Compound & Symmetry & Case & observed & Method & Remark & Result \\
\hline
Nb2 O8 Ti1 V1 & C2/m & - & - & DFT-PBEsol & - & enthalpy of formation -2.8 eV/atom \\
Cd1 O2 Pb1 & P4mm & - & - & DFT-PBE & doubtful & hole effective mass m$_{h}$* harmonically averaged over directions 0.680 m_e \\
Mo1 W7 & P$\bar{4}$m2 & - & - & PBEsol+SOC & doubtful: it includes the strain energy of another functional's geometry & enthalpy of formation 0.1 eV/atom \\
Al1 O3 Sc1 & R3c & -0.8% biaxial strain in the (0001) plane & - & DFT (LDA) & - & energy relative to the unstrained structure 2.041 meV atom⁻¹; average in-plane stress (tensile positive) -4.150 GPa \\
B2 GaNi & Pm$\bar{3}$m & - & volume 12.02 Å³/atom (diffraction) & RPBE & - & V/N 13 Å³/atom \\
layered perovskite Sr$_{2}$Nb$_{2}$O$_{7}$ & Cmc2$_{1}$ & - & volume 13.58 Å³/atom (diffraction) & DFT (r2SCAN) & - & V/N 14 Å³/atom \\
Ge1 Sn1 & I$\bar{4}$m2 & - & - & GFN1-xTB (tight binding) & - & V/N 20 Å³/atom \\
BaCaTi2O6 & Fm-3m & +3% biaxial strain in the (110) plane & - & PET-OMAD-S (machine-learned potential) & without LO-TO splitting & ω$_{max}$(Γ) 754 1/cm \\
Mo4 S3 Se4 Te1 & Cm & - & - & PBE+D3(BJ) & - & V/N 19 Å³/atom \\
In7GaZrSe7 & P3m1 & - & - & vdW-DF-C09 & - & enthalpy of formation -0.4 eV/atom \\
HfSiO4 & Ima2 & - & HfSiO4 (I41/amd): formation enthalpy -2050 kJ/mol (powder, 298 K, drop solution calorimetry) & DFT (r2SCAN) & - & enthalpy of formation -3.2 eV/atom \\
Ga3 In1 O6 & Cm & - & - & MACE-MPA-0 (machine-learned potential) & - & enthalpy of formation -1.9 eV/atom \\
ZrO2 & Pca21 & -1.2% uniaxial strain along [001] & unstrained ZrO2 (monoclinic, P21/c): smallest direct gap 5.3 eV (electron energy loss spectroscopy) & DFT-PBEsol & - & calculated direct gap E$_{g}$,dir 3.998 eV \\
Al2 As1 Sb1 & R3m & - & - & DFT (LDA) & - & enthalpy of formation -0.3 eV/atom \\
C1 Si9 & R3m & - & - & DFT-PBE & - & ρ 2.381 g/cm³; average nearest-neighbour interatomic distance 2.227 angstrom; lattice constant a 3.730 angstrom; lattice parameter c 45.99 angstrom; average C-site bond length (4 nearest neighbors) 2.148 angstrom \\
HfCoNiSi2 & I-4m2 & +1.2% biaxial strain in the (110) plane & - & PET-OMat-S (machine-learned potential) & - & V/N 14 Å³/atom \\
Ge2 S3 Se1 & P3m1 & - & - & rev-vdW-DF2 & - & ρ 4.311 g/cm³; average nearest-neighbour interatomic distance 2.459 angstrom; lattice constant a 3.474 angstrom; lattice parameter c 11.81 angstrom; average Ge-site bond length (6 nearest neighbors) 2.468 angstrom \\
Hf1 O8 Ti3 & C222 & - & - & HSEsol & - & calculated bandgap 3.7 eV \\
Al1 As3 Ga2 & P6$_{3}$mc & - & - & DFT (r2SCAN) & - & conduction-band effective mass 0.08 m_e \\
4H-ZnS & - & started as P63mc (form 1) & a = 3.81, c = 12.46 Å (4H); ZnS (phase not stated): density 4.04 g/cm³ & DFT-PBEsol & - & lattice constant a 3.785 angstrom; lattice parameter c 12.39 angstrom; ρ 4.210 g/cm³; average nearest-neighbour interatomic distance 2.319 angstrom; d$_{min}$(Zn–any atom) 2.318 angstrom \\
Ag1 Ga1 O2 & P3m1 & - & Ag1 Ga1 O2 (α, R-3m): band gap 2.4 eV & DFT (r2SCAN) & - & calculated bandgap 0.0 eV \\
In1 O3 Sc1 & R32 & +1.6% uniaxial strain along [11-20], other dimensions held & - & PET-OMAD-S (machine-learned potential) & - & energy relative to the unstrained structure 2.728 meV atom⁻¹; uniaxial stress (+ tensile, − compressive) 4.463 GPa \\
Al3 As2 P1 & I$\bar{4}$m2 & - & - & GW (G₀W₀@PBEsol) & - & calculated direct gap E$_{g}$,dir 2.456 eV \\
Hf2 N4 Ti1 Zr1 & Cmmm & - & - & PET-OMAD-S (machine-learned potential) & - & enthalpy of formation -1.9 eV/atom \\